Q: What does HSE06 give for Sr2ZnN2 [I4/mmm]?
A: The calculated minimum direct band gap is 1.711 eV.

Q: What does HSEsol give for ordered Ge₀.₅Si₀.₅O₂ [#4]?
A: The calculated minimum direct band gap is 5.873 eV.

Task: estimate the HSE06 result for PtYSb [#216] (-2% biaxial strain in the (001) plane).
Answer: calculated minimum direct band gap 1.115 eV
When unstrained PtYSb (F-43m) is measured, the band gap is 0.16 eV (high-temperature resistivity).

Task: estimate the HSE06@PBE result for CuAu-ordered GaP₀.₅As₀.₅ (+0.5% biaxial strain in the (001) plane).
Answer: calculated minimum direct band gap 1.518 eV
In experiments on GaP0.5As0.5 (alloy, F-43m), the smallest direct gap is 2.04 eV (polycrystal, 1e+17 carriers per cm³, 300 K, electroreflectance).

Task: estimate the HSE06@PBE result for ordered In₀.₅GaAl₀.₅O₃ [#146] (+1% uniaxial strain along [0001]).
Answer: calculated minimum direct band gap 4.041 eV

Q: What does PBE give for AgLa₃GeS₇ [#173] (+2% biaxial strain in the (0001) plane, other dimensions held)?
A: The calculated minimum direct band gap is 2.121 eV.
Measurements on unstrained AgLa3GeS7 (hexagonal, P63) find a band gap of 2.5 eV.

Task: estimate the HSE06 result for ordered AlP₀.₅As₀.₅ [#156].
Answer: calculated minimum direct band gap 2.711 eV

Q: What does PBE give for Na₃As [#225] (-1% uniaxial strain along [110])?
A: The calculated minimum direct band gap is 0.258 eV.

Q: What does r2SCAN give for CSiO₄ [#187]?
A: The calculated minimum direct band gap is 6.151 eV.

Q: What does HSE06 give for ordered Ge₀.₅Sn₀.₅Cl₂ [#12]?
A: The calculated minimum direct band gap is 3.479 eV.

Task: estimate the HSE06 result for ordered MoSe₀.₅Te₁.₅ [#156] (-0.5% biaxial strain in the (0001) plane).
Answer: calculated minimum direct band gap 1.298 eV

Task: estimate the HSE03 result for ScPS₄ [#82].
Answer: calculated minimum direct band gap 2.417 eV

Task: estimate the GW (G₀W₀@PBE) result for AlCl3 [C2/m] (+1% uniaxial strain along [010]).
Answer: calculated minimum direct band gap 7.927 eV

Task: estimate the PBE result for cubic TiSrO₃ (+2.4% biaxial strain in the (001) plane).
Answer: calculated minimum direct band gap 2.070 eV
Experimentally, unstrained TiSrO3 (cubic perovskite, Pm-3m) has a smallest direct gap of 3.77 eV (single crystal, 300 K, spectroscopic ellipsometry).

Task: estimate the HSE06 result for ordered ZnSn₀.₅Ge₀.₅O₃ [#146].
Answer: calculated minimum direct band gap 2.884 eV

Q: What does HSE06@PBE give for Ge₂As₂Te₅ [#164] (+4.5% biaxial strain in the (0001) plane) (remark: doubtful: the step to a band edge, which was taken from another method's bands, may not hold here)?
A: The calculated minimum direct band gap is 0.520 eV.

Q: What does HSE06@PBE give for a 2D sheet of ordered AlSe₀.₅S₀.₅?
A: The calculated minimum direct band gap is 3.493 eV.

Task: estimate the r2SCAN+D4 result for BaBiO2Cl [Cmcm].
Answer: calculated minimum direct band gap 3.748 eV
Experiment gives it a band gap of 3.71 eV (powder, UV-vis diffuse reflectance).

Q: What does HSE06 give for WSe₃ [#113] (+1.6% biaxial strain in the (001) plane, other dimensions held)?
A: The calculated minimum direct band gap is 1.118 eV.

Task: estimate the PBE result for Ge4STeSe2 [Pm] (-1.5% biaxial strain in the (001) plane).
Answer: calculated minimum direct band gap 0.717 eV

Q: What does HSE06 give for zinc-blende GaP [#216]?
A: The calculated minimum direct band gap is 2.567 eV.
As measured, it has a smallest direct gap of 2.9 eV (0 K).

Task: estimate the PBEsol result for ordered Mg₀.₂Zn₀.₈O [#166] (-1.5% biaxial strain in the (0001) plane).
Answer: calculated minimum direct band gap 1.373 eV
As measured, Mg0.2Zn0.8O (alloy, Fm-3m) has a smallest direct gap of 4.73 eV (film, abstract says band gap).

Task: estimate the PBE result for Mg₂RbAsS [#119] (on the lattice of RbCd2AsS).
Answer: calculated minimum direct band gap 1.014 eV

Task: estimate the PBE0@PBE result for anatase HfO₂ (-3% biaxial strain in the (001) plane).
Answer: calculated minimum direct band gap 7.618 eV
Experimentally, unstrained HfO2 (monoclinic, P21/c) has a smallest direct gap of 5.61 eV (powder, 300 K, diffuse reflectance).